First-principles data

r²SCAN+rVV10 run on cubic Ca3AsN finished: atomic volume = 21.1 Å3/atom; vs experiment: Ca3AsN (Pnma): volume = 21.54 Å³/atom (diffraction)
PBE run on Y2Lu3P4 in R-3m, #166 finished: density ρ = 6.55 g/cm³, signed distance to the hull of all other phases (positive above) = 34 meV atom⁻¹, cohesive energy per atom = 5.28 eV/atom, Fermi-level density of states = 0.35 per eV per atom